BiNiSe (P213) | r2SCAN+rVV10 | mass density: 9.72 g/cm^3 | signed distance to the hull of all other phases (positive above): -1 meV/atom | cohesive energy: 3.66 eV atom⁻¹ | density of states at the Fermi level: 0.49 per eV per atom
rhombohedral Rb3(CO3)F (R-3c) | r2SCAN meta-GGA | Wulff shape elongation: 1 | flatness of the minimum-surface-energy crystal shape: 1.11 | Wulff area fraction of the main facet family: 51 % | average surface energy γ_avg of the Wulff particle: 0.25 J/m^2 | energy of formation of a 5 nm nanocrystal: -2.085 eV atom⁻¹ | degree of sphericity of the equilibrium crystal habit: 0.90
orthorhombic Nb5Ga2Sn (Fmmm) | r2SCAN meta-GGA | net spin moment: 0.00 Bohr magnetons per atom
monoclinic YAl3N4 (Cm), Au_i defect | r2SCAN meta-GGA | ΔV on adding one Au atom: 28.2 Å3 | change in the cell's net magnetic moment due to a single gold interstitial: 1 Bohr magnetons
Li6ZnGa2 (R-3m) | r2SCAN meta-GGA | volume: 15.0 Å³ per atom
orthorhombic Dy2Ir2Zn(011) slab (Immm) | r2SCAN meta-GGA | surface energy γ: 1.52 J/m^2
hexagonal Ca2NI (P6_3/mmc) | HSE06 hybrid DFT | calculated bandgap: 3.43 eV
hexagonal YScAl(10-12) slab (P6_3/mmc) | r2SCAN meta-GGA | WF: 3.48 eV
monoclinic Mg2Cd2TeSe3(210) slab (C2) | r2SCAN meta-GGA | surface energy γ: 0.41 J/m^2
tetragonal ZrNiP2 (P4/nmm) | r2SCAN meta-GGA | net spin moment: 0.00 Bohr magnetons per atom
triclinic Be8Cd8Si16BiAs31(1-11) slab (P1) | r2SCAN meta-GGA | surface energy γ: 0.70 J/m^2
gamma-TiAl(001) slab | GGA-PBEsol | surface energy γ: 2.32 J/m^2
UAlGe2 (P4/mmm) | r2SCAN meta-GGA | bulk modulus: 92 GPa
monoclinic PbTe5O11 (C2/c) | HSE06 hybrid DFT | calculated direct gap E_g^dir: 4.46 eV | mass density: 5.95 g/cm^3 | signed distance to the hull of all other phases (positive above): 10 meV/atom [experimental value: PbTe5O11 (monoclinic): density 6.3 g/cm³]
hexagonal Mn3N(11-21) slab (P6_322) | r2SCAN meta-GGA (remark: on (11−21), next to Mn) | dissociation barrier of adsorbed H2O (r2SCAN): 0.76 eV | r2SCAN dissociative adsorption energy of H2O (adjacent fragments): -1.80 eV | H2O dissociation TS energy (r2SCAN): -0.14 eV
NaAuTe (F-43m), no spin | r2SCAN+rVV10 | calculated bandgap: 0.00 eV
monoclinic Mg7Al22O40 (Cm) | r2SCAN meta-GGA | mass density: 3.61 g/cm^3 | signed distance to the hull of all other phases (positive above): 41 meV/atom | cohesive energy: 6.19 eV atom⁻¹
zircon-type LuCrO4 | r2SCAN+U | calculated bandgap: 0.38 eV
Hf3As2 (Pnma) | r2SCAN meta-GGA | ΔE_f: -1.02 eV atom⁻¹
monoclinic SrSm2Mo4O16 (C2/c) | HSE06 hybrid DFT (remark: 4f levels left out) | calculated direct gap E_g^dir: 4.92 eV | calculated SOC-corrected band gap: 4.92 eV
Cr2GaC (P63/mmc), (10-11) surface | r2SCAN meta-GGA | surface energy γ: 2.00 J/m^2
orthorhombic HfTiO4 (P2_12_12) | HSE06 hybrid DFT | calculated bandgap: 4.38 eV [experimental value: HfTiO4 (orthorhombic, Pbcn): optical gap 3.42 eV (nanostructure, nanocrystalline sputtered film, allowed indirect transition, optical transmission)]
ilmenite CdTiO3 (R-3) | HSE06 hybrid DFT | minimum vertical separation between the two lowest conduction bands near the CBM (HSE06, up to 5 eV): 0.58 eV
orthorhombic Sc6CoRu5(011) slab (Immm) | r2SCAN meta-GGA | WF: 3.47 eV
monoclinic Mn3Pd7(20-1) slab (C2/m) | r2SCAN meta-GGA | surface energy γ: 1.78 J/m^2
Hf3SiO8 (I-42m) | G0W0 with the Bethe-Salpeter equation (from r2SCAN) (remark: estimated for the indirect exciton, with the direct one at 6.23 eV) | calculated optical energy gap from BSE on top of G0W0: 5.97 eV
monoclinic Li2ReBr6 (C2/m), scheme: MBD-FI, parts: layers | HSE06+MBD-FI (on r2SCAN+rVV10's structures) (remark: unreliable with an alkali metal) | HSE06+MBD-FI exfoliation energy: 12.2 meV/Å^2
uzonite (As4S5) | a fit to the RPA's screening (on r2SCAN's bands) | reciprocal screening length: 1.22 Å⁻¹
orthorhombic Pt5In (Cmmm), H_i defect | r2SCAN meta-GGA | E_bind (single H interstitial): -0.41 eV | ΔV on adding one H atom: 4.2 Å3 | change in the cell's net magnetic moment due to a single hydrogen interstitial: 0.00 Bohr magnetons
BiPtTe (P213), (100) surface | r2SCAN meta-GGA | adsorption energy of the undissociated H2O molecule with the r²SCAN meta-GGA: -0.24 eV
monoclinic RhAs2 (P2_1/c) | r2SCAN meta-GGA | shear modulus of elasticity: 92 GPa | elastic modulus (E): 228 GPa
rhombohedral Gd2C (R-3m) | vdW-DF-cx | net spin moment: 5.09 Bohr magnetons per atom [experimental value: saturation moment per atom 5.2 μB (anti-CdCl2-type layered rhombohedral, single crystal, 2 K, vibrating sample magnetometry)]